With DFT-HSE06, we obtain for Fe2S3 in P21/m (remark: doubtful: it relaxed to a cell whose proportions differ from the given one's by over 8%) a volume of 15.6 Å³ per atom.

Calculations on stannite Cu2CdSiTe4 in I-42m with DFT-r2SCAN yield a volume of 28.0 Å³ per atom.

With DFT-HSE06, we obtain for trigonal Ti5NbC3 in #157 a volume of 13.2 Å³ per atom.

Calculations on ZnGeO3 ilmenite (-1.5% biaxial strain in the (11-20) plane) with PET-MAD-S 1.6 (machine-learned potential) yield a volume of 9.7 Å³ per atom.

Calculations on orthorhombic TaNb3W2Mo6 in #71 (at 12 GPa) with DFT-r2SCAN yield a volume of 15.7 Å³ per atom.

Calculations on 1T-ZrTe2 in P-3m1 (+1% uniaxial strain along [11-20]) with rev-vdW-DF2 yield a volume of 30.1 Å³ per atom.

Calculations on trigonal Al3Ga3Sb4As2 in #156 with DFT-r2SCAN yield a volume of 27.0 Å³ per atom.

Calculations on trigonal Ta2WMoN4 in #156 (at 8 GPa) with DFT-PBEsol yield a volume of 10.1 Å³ per atom.

With DFT-r2SCAN, we obtain for trigonal BaBiAsO6 in #149 a volume of 15.5 Å³ per atom.

Calculations on Tl2FeFCl3 in Immm with DFT-r2SCAN (remark: not the ground state) yield a volume of 24.2 Å³ per atom.

Calculations on Sr2RuFeO6 in C2/m (+0.5% uniaxial strain along [100]) with DFT-HSE06 yield a volume of 12.0 Å³ per atom.

Calculations on cubic RbPbRhF6 in #216 (at 2 GPa) with PET-OMat-S (machine-learned potential) yield a volume of 15.0 Å³ per atom.

Calculations on MoPt in Pmma with DFT-HSE06 yield a volume of 14.9 Å³ per atom.

Calculations on orthorhombic Mg5Zn in #38 (+3% biaxial strain in the (100) plane) with DFT-HSE06 yield a volume of 22.2 Å³ per atom.

Calculations on hexagonal CoNi2InSb in #187 (-1.5% uniaxial strain along [1-100]) with DFT-r2SCAN yield a volume of 15.2 Å³ per atom.

Calculations on cubic AsS2 in #205 with DFT (LDA) yield a volume of 18.4 Å³ per atom.

With DFT-PBEsol, we obtain for tetragonal Pb2MgSi2O7 in #113 a volume of 14.2 Å³ per atom.

With EAM (force field), we obtain for orthorhombic Co2Ni2Cu3 in #44 (at 8 GPa) a volume of 10.8 Å³ per atom.

Calculations on rhombohedral Cr2Co3Sn2 in #160 (+2% biaxial strain in the (0001) plane) with DFT-PBEsol yield a volume of 14.3 Å³ per atom.

Calculations on Y4Rh3Pt in P4/mmm with MACE-MPA-0 (machine-learned potential) yield a volume of 20.6 Å³ per atom.

Calculations on monoclinic Ba2GeSe4 in #11 (+2% biaxial strain in the (100) plane) with DFT-r2SCAN yield a volume of 32.0 Å³ per atom. As measured, unstrained Ba2GeSe4 (P21/m) has a volume of 30.72 Å³/atom (diffraction).

With DFT-PBEsol, we obtain for monoclinic PbCd3S4 in #6 (+0.75% biaxial strain in the (001) plane) a volume of 26.7 Å³ per atom.

With DFT-PBEsol, we obtain for PtAg3Cu4 in Pmm2 (+1.5% biaxial strain in the (100) plane) a volume of 14.0 Å³ per atom.

With DFT-r2SCAN, we obtain for B3P2As in P3m1 a volume of 12.3 Å³ per atom.

Calculations on Ca3Ga3Si2SbO14 in P321 (+1.5% biaxial strain in the (0001) plane) with DFT-r2SCAN yield a volume of 12.6 Å³ per atom.

With DFT-PBEsol, we obtain for Mn6B2Si in Immm (-1.6% biaxial strain in the (100) plane) a volume of 9.1 Å³ per atom.

With MACE-MPA-0 (machine-learned potential), we obtain for monoclinic Hf2ZrO in #9 (-0.5% biaxial strain in the (001) plane) a volume of 17.4 Å³ per atom.

Calculations on CdAlBr5 in Immm with DFT-r2SCAN yield a volume of 30.3 Å³ per atom.

Calculations on cubic NaAg3HfTe4 in #215 with DFT-HSE06 yield a volume of 33.1 Å³ per atom.

Calculations on ZrV2N in Cmmm (at 15 GPa) with DFT-r2SCAN yield a volume of 12.5 Å³ per atom.

Calculations on orthorhombic In2Ga2PAsSb2 in #38 with MS1 yield a volume of 28.1 Å³ per atom.

Calculations on monoclinic C13H11Br2N2Sb in #8 (+2% biaxial strain in the (001) plane) with PET-MAD-S 1.6 (machine-learned potential) yield a volume of 13.5 Å³ per atom. As measured, unstrained C13H11Br2N2Sb (Cm) has a volume of 12.23 Å³/atom (120 K, diffraction).